Calculated properties

formula	symmetry	system	theory	result	lab value
MnB2TiO6	R-3	-	PBEsol+DMFT	largest paramagnetic-state d-shell local moment at long times 4.856 Bohr magnetons; highest instantaneous on-site magnetic moment of the d electrons 4.871 Bohr magnetons	-
Y7CoI12	R-3	-	DFT (r2SCAN)	lattice parameter a 15.53 Å; unit-cell parameter c 10.87 Å	-
Sc5PBi4	Immm	-	GAM	D(E) averaged from about 0.4 eV below to about 0.4 eV above EF 0.321 states/eV per atom	-
delafossite ScCuO2	R-3m	Ca substituting for Sc, 1 in 7	hybrid DFT (HSE06)	calculated width of the largest electronic gap close to EF 3.220 eV; calculated E_LUMO − E_HOMO 0.000 eV; net μ_spin per cell 1 Bohr magnetons; maximum local spin moment 0.187 Bohr magnetons	undoped ScCuO2 (3-layer polytype, R-3m): optical gap 3.88 eV (powder, UV-vis absorption spectra)
Mo2Ir5Pt	Amm2	neutral Pt-on-Ir antisite (site 3 of 3), 32-atom cell	SCAN+rVV10	D(E) averaged from about 0.4 eV below to about 0.4 eV above EF 0.691 states/eV per atom	-
HgCu2SiSe2Te2	C2	sulfur substitutional on tellurium (S_{Te}), on 1 of 8 sublattice sites	DFT (r2SCAN)	lattice parameter a 12.62 Å; lattice parameter b 5.930 Å; unit-cell parameter c 5.910 Å; average distance from the dopant site to its 4 nearest neighbors 2.396 Å; ΔV/V (per-atom volumes) -2.181 %	-
NbSi4C5	I-4m2	neutral missing silicon atom (V_{Si}) (site 2 of 2), 50-atom host supercell	HISS	D(E) averaged from about 0.4 eV below to about 0.4 eV above EF 0.166 states/eV per atom	-
Ag4Au3Mg2	C2/m	(100)-oriented surface, film thickness 8.7 Å	DFT-PBEsol	work function Φ 4.07 eV	-
MgScNiCu	F-43m	(110) surface, 6.6 Å film	DFT (r2SCAN)	surface energy γ 1.37 J/m²	-
Al2VTi4C3	R-3m	boron substitutional on carbon (B_{C}) (next to 3 Ti and 3 V), on 1 of 12 sublattice sites	HSE12s	D(E) averaged from about 0.4 eV below to about 0.4 eV above EF 0.276 states/eV per atom	-
In2Ag4Au3	C2/m	-	DFT-PBEsol	ΔEf -0.12 eV per atom	-
Hf3TiS4Se4	P-3m1	-	r2SCAN+rVV10	calculated E_LUMO − E_HOMO 0.107 eV	-